Computed values

| Crystal | Symmetry | Case | Method | Theoretical E$_{gap}$ [eV] | expt. |
|---|---|---|---|---|---|
| ordered In$_{0.5}$Ga$_{0.5}$As$_{0.5}$Sb$_{0.5}$ | P222$_{1}$, #17 | - | r2SCAN | 0.00 | - |
| MgSnO3 | Cmcm | - | HSE06 | 3.72 | MgSnO3 (phase not stated): optical gap 3.38 eV (film, direct allowed, spray-deposited from 1:1 Mg:Sn solution, annealed at 500 C, Tauc plot) |
| ordered GeIn$_{0.5}$Ga$_{0.5}$BiSe | P3m1, #156 | (1,1) superlattice | r2SCAN+D3(BJ) | 0.47 | - |
| CoCu$_{6}$IrNiPt | Pm, #6 | (1,1) superlattice | PBEsol+DMFT | 0.00 | - |
| 3R-niobium disulphide | - | - | rev-vdW-DF2 | 0.00 | NbS2 (P63/mmc): band gap 0 eV (a metal, no gap) |
| CuHfPd$_{2}$ | P4/mmm, #123 | - | HSE06 | 0.00 | - |
| SbSeTe | C2/m, #12 | - | WC | 0.27 | - |
| Al$_{3}$Pt$_{3}$Ti$_{2}$ | R-3m, #166 | (2,2) superlattice | r2SCAN | 0.00 | - |
| LaFI2 | - | sheet, two layers, turned 180°, I over F | HSE06+D3 | 3.80 | - |
| Ag$_{3}$Cu$_{2}$Sc | Imm2, #44 | - | PBEsol | 0.00 | - |
| Pb2CdSnS4 | P2/m | - | MS2 | 0.00 | - |
| GeNbO$_{4}$ | Cmmm, #65 | (1,1) superlattice | r2SCAN | 0.00 | - |